Calculated properties

At the BLYP level, Ta$_2$CN (Cmc2$_1$) shows a volume of 12 Å³/atom.
In the lab, CrB4 (Immm) shows a volume of 7.48 Å³/atom (293 K, diffraction). At the DFT-PBEsol level, CrB$_4$ (chromium tetraboride) (Pnnm) shows a volume of 7 Å³/atom.
At the PET-MAD-S 1.6 (machine-learned potential) level, CaScZn$_4$ (Pmmm) shows a volume of 19 Å³/atom.
At the DFT (LDA) level, SrCAs$_2$ (R-3m) shows a volume of 32 Å³/atom.
According to MS2, B2AsBi (P-4m2) has a volume of 17 Å³/atom.
In experiments on MoAl5 (R-3c), the volume is 15.47 Å³/atom (diffraction). According to DFT-r2SCAN, MoAl$_5$ (Amm2) has a volume of 15 Å³/atom.
According to AM05, Ta2V2GeSi (P4mm) has a volume of 15 Å³/atom.
At the GFN1-xTB (tight binding) level, cadmium gallate spinel shows a volume of 12 Å³/atom.
According to DFT-PBEsol, InGa$_3$S$_2$Se$_4$ (Cm) has a volume of 29 Å³/atom.
At the PET-MAD-S 1.6 (machine-learned potential) level, GaB$_4$P$_4$Sb (Imm2) shows a volume of 14 Å³/atom.
According to DFT-r2SCAN, Sr$_3$Lu$_4$O$_9$ (R3) has a volume of 15 Å³/atom.
According to SevenNet-0 (machine-learned potential), CuAl$_2$Se$_3$I (Cm) (at 2 GPa) has a volume of 25 Å³/atom.